Crystal & Space group & Case & Theory & Remark & Highest Γ-point phonon frequency [cm⁻¹] & experiment \\
\hline
triclinic HgNa$_{2}$Br$_{2}$I$_{2}$ & P1, no. 1 & - & PBEsol & without LO-TO splitting & 175 & - \\
monoclinic BiSbSeTe$_{2}$ & P2/m, no. 10 & +0.75% uniaxial strain parallel to [010] & PET-OMAD-S+D3(BJ) (machine-learned potential) & without LO-TO splitting & 163 & - \\
cubic Cu$_{3}$SbS$_{4}$ & P$\bar{4}$3m, no. 215 & +2.4% uniaxial strain parallel to [111] & PBEsol & without LO-TO splitting & 308 & Cu3SbS4 (I-42m): highest zone-centre phonon 344 cm⁻¹ (film, Raman) \\
orthorhombic GaZnAuTi & Pmmm, no. 47 & - & PBEsol & without LO-TO splitting & 268 & - \\
antiperovskite La3InO & Pm-3m & +2.25% uniaxial strain along [110] & HSE06 & without LO-TO splitting & 341 & - \\
orthorhombic CuSbSe & Pnma, no. 62 & - & PBEsol & without LO-TO splitting & 217 & - \\
trigonal AlBP$_{2}$ & P3m1, no. 156 & +0.5% uniaxial strain parallel to [1$\bar{1}$00] & r2SCAN & without LO-TO splitting & 700 & - \\
WCoRu & Imm2 & - & PET-OMat-S (machine-learned potential) & without LO-TO splitting & 193 & - \\
monoclinic Sn$_{2}$AlAg$_{3}$Sr$_{6}$ & C2, no. 5 & - & SevenNet-0 (machine-learned potential) & without LO-TO splitting & 211 & - \\
orthorhombic CuSr$_{2}$ & Pnnm, no. 58 & in the unit cell of Sr$_{2}$Au & PBEsol & without LO-TO splitting & 131 & - \\
tetragonal NiCo$_{2}$FeN & P4/mmm, no. 123 & in the unit cell of FeCo$_{2}$PdN & PBEsol & without LO-TO splitting & 613 & - \\
trigonal Cd$_{6}$S$_{5}$Se & P3m1, no. 156 & - & r2SCAN & without LO-TO splitting & 294 & - \\